cubic USb [Fm-3m]
functional: HSE06
remark: doubtful: it includes the strain energy of another functional's geometry
formation energy: -0.9 eV/atom
lab value: formation enthalpy = -138.1 kJ/mol (298.15 K, National Bureau of Standards selected thermochemical value)

monoclinic Zr3TaSe8 [C2/m]
functional: rVV10
formation energy: -1.2 eV/atom

hexagonal ordered Zr0.5Ti0.5Pd3 [P63/mmc]
functional: r2SCAN+SOC
formation energy: -0.7 eV/atom

LiNb3O8 [P21/c]
functional: AM05
remark: doubtful: it includes the strain energy of another functional's geometry
formation energy: -2.6 eV/atom

tetragonal Zr3Mn2Au [P4/mmm]
functional: SevenNet-l3i5 (machine-learned potential)
formation energy: -0.2 eV/atom

monoclinic Zn5CdS5Se [P2]
functional: PET-OMAD-S (machine-learned potential)
formation energy: -0.8 eV/atom

rhombohedral YMn3Al3GaO12 [R-3]
functional: r2SCAN+rVV10
remark: not the ground state
formation energy: -2.8 eV/atom

tetragonal Ca7PbO4Po4 [I-42m]
functional: LDA
remark: doubtful: it includes the strain energy of another functional's geometry
formation energy: -2.2 eV/atom

Al3Ga5As7Sb [Pm]
functional: MACE-MPA-0+D3(BJ) (machine-learned potential)
formation energy: -0.3 eV/atom

orthorhombic Ta5Sn [Cmmm]
functional: HSE06
remark: doubtful: it includes the strain energy of another functional's geometry
formation energy: -0.1 eV/atom

hexagonal Mg3YCu3 [P63/m]
functional: r2SCAN
formation energy: -0.1 eV/atom

orthorhombic Au2HgGeS4 [Pmn21]
functional: PBEsol
formation energy: -0.1 eV/atom

orthorhombic Sc3GaAl2P6 [C222]
functional: PET-OMAD-S (machine-learned potential)
formation energy: -0.7 eV/atom

trigonal AuPd2InSn2 [P-3m1]
functional: HSE06
remark: doubtful: it includes the strain energy of another functional's geometry
formation energy: -0.4 eV/atom

trigonal KRhSe2 [P-3m1]
functional: r2SCAN
formation energy: -0.9 eV/atom

tetragonal Fe5B2Ge [I4/mcm]
functional: MACE-MPA-0 (machine-learned potential)
formation energy: -0.2 eV/atom